DFT results

Calculations on monoclinic zinc diarsenide with BEEF-vdW yield a calculated widest gap near the Fermi level of 0.322 eV and a calculated gap between filled and empty levels of 0.322 eV. In experiments on it, the band gap is 1.05 eV (monoclinic, exciton optical spectroscopy).
With DFT-HSE06, we obtain for Pb at the Cu position (Pb_{Cu}) in AgCuCdSiTe4 (space group I-4) (Pb doping level: 12.5%) (remark: doubtful: the k-mesh, or the interpolation on it, may be too coarse) a calculated widest gap near the Fermi level of 1.060 eV.
With rVV10, we obtain for I (iodine) (space group C2) a calculated widest gap near the Fermi level of 0.882 eV and a calculated gap between filled and empty levels of 0.882 eV. Measurements on I (Cmce) find a band gap of 1.24 eV.
With DFT-HSE06, we obtain for Ge at the Ga position (Ge_{Ga}) in ordered In0.5Ga0.5BAs2 (space group P1) (substitution level 1/4) a calculated widest gap near the Fermi level of 0.236 eV and a calculated gap between filled and empty levels of 0.000 eV.